Calculated properties

Formula & Symmetry & Case & Functional & Remark & Result & experiment \\
\hline
(100)-oriented GeSi64 surface & P-43m, cubic & terminated by Si (out of 8 Si) over 8 Si, 8 Si and 8 Si and, on the other side, terminated by 7 Si (out of 8 Si) over GeSi8, 8 Si and 8 Si & DFT-r2SCAN & - & mean E_surf 1.27 J m⁻²; average tensile surface stress (τ11 + τ22)/2 0.9 N/m & - \\
C6H7NO2S (benzenesulfonamide) & Pc, monoclinic & point defect Va_O, 2a site at x = 0.67, y = 0.15, z = 0.26, in equilibrium with the competing phases the host would decompose into & r2SCAN+rVV10 with HSE06 band edges & further charges may be stable & energy of defect formation with the Fermi level at the gap centre 0.12 eV & - \\
(10-10)-oriented ScAgGe surface & P-62m, hexagonal & terminated by ScAgGe over Ag & DFT-r2SCAN & - & E_vac − EF 3.83 eV & - \\
orthorhombic calcium zirconate & Pnma, orthorhombic & - & DFT-r2SCAN & - & V/N 12.9 Å³ per atom & volume = 12.87 Å³/atom (diffraction) \\
Co(OH)2 (cobalt hydroxide) & C2/m, monoclinic & - & DFT-HSE06 & - & computed 1L band gap 2.86 eV & - \\
Mg6ZrO8 & Fm-3m, cubic & point defect N_O, Wyck. 8c, x/a = 0.25, y/b = 0.25, z/c = 0.25 & r2SCAN with HSE06 band edges & The perfect crystal gains by a distortion that a defect or a carrier set off in another calculation, so it is probably unstable at 0 K, and these numbers are for the undistorted form & unpaired electron number in the q = +1 state 2; unpaired electron number in the q = 0 state 1; unpaired electron number in the q = -1 state 0.00 & - \\
Cu6SnWS8 & F-43m & Cu on Sn's site & DFT-HSE06 & further charges may be stable & trap level Et − Ev (1−/2−) 1.24 eV; trap depth Ec − Et (1−/2−) 0.37 eV & - \\
alpha-quartz SiO2 & P3221 & Sn on Si's site next to a vacancy of O & DFT-HSE06 & - & magnetic moment (q = 0) 0 μ_B & - \\
Mg(OH)F & Pnma & (100) surface, ending in O over H & DFT-r2SCAN & - & bulk CBM minus lowest unoccupied surface-state energy 0.36 eV; mean tensile surface stress (τ11 + τ22)/2 0.5 N/m & - \\
(110)-oriented C8H16Mn3N6O16 surface & P-1, triclinic & terminated by half a layer of H over half a layer of H and OH & r2SCAN+U+rVV10 & - & mean tensile surface stress (τ11 + τ22)/2 0.4 N/m & - \\
(21-30)-oriented Nb3Se4 surface & P63/m, hexagonal & terminated by Se over Nb, Se, half a layer of Se, Se, Nb and Nb & DFT-r2SCAN & - & E_vac − EF 4.98 eV & - \\
2H-YCuO2 & P63/mmc, hexagonal & point defect Va_Y & r2SCAN with HSE06 band edges & further charges may be stable & unpaired electron number in the q = -2 state 1; unpaired electron number in the q = -3 state 0.00 & - \\
Ba3(BO3)P & P63/mmc & C on P's site, in the growth that favours it most & r2SCAN with HSE06 band edges & - & defect formation energy of the +2 charge state for EF at the valence band edge 2.22 eV; defect formation energy of the +1 charge state for EF at the valence band edge 2.33 eV; defect formation energy of the 0 charge state for EF at the valence band edge 3.06 eV; defect formation energy of the -1 charge state for EF at the valence band edge 4.46 eV & - \\
(10-14)-oriented KTlO2 surface & R-3m, rhombohedral & terminated by O over KTl, from the bulk band edges & DFT-HSE06 & - & conduction band minimum below the vacuum level 3.23 eV & - \\
ScAlN2 & Pmc21, orthorhombic & - & r2SCAN with HSE06 band edges & - & p-type doping limit above the VBM 0.77 eV; n-type doping limit (E_CBM − EF) -0.19 eV & - \\
beta-Li3PO4 & Pmn21 & Mn on Li's site, site 4b at 0.25 0.33 0.5 & r2SCAN with HSE06 band edges & further charges may be stable & ZPL position for hole capture by a center of charge -1 6.08 eV; reorganization energy for hole capture by the q = -1 defect 2.08 eV; peak emission energy Eem for hole capture at charge -1 (if radiative) 4.00 eV; emission FWHM at 300 K for hole capture in charge state -1 0.91 eV & - \\